| Crystal | Space group | Functional | Cell volume per atom [Å^3/atom] | experimental value |
|---|---|---|---|---|
| B2 PdCu | Pm-3m | WC | 13.1 | volume 13.34 Å³/atom (diffraction) |
| TiSiC₂ | P6₃mc, no. 186 | DFT (r2SCAN) | 11.7 | - |